DFT results

According to revPBE, Ni4GeSi3 (R3, no. 146) (remark: doubtful: it includes the strain energy of another functional's geometry) has a ΔEf of -0.29 eV per atom.
At the r2SCAN level, V2AlC MAX phase (P63/mmc) shows a ΔEf of -0.62 eV per atom. Experimentally, it has a formation enthalpy of -188 kJ/mol (give or take 0.037, at 298 K, from a reaction's equilibrium temperature).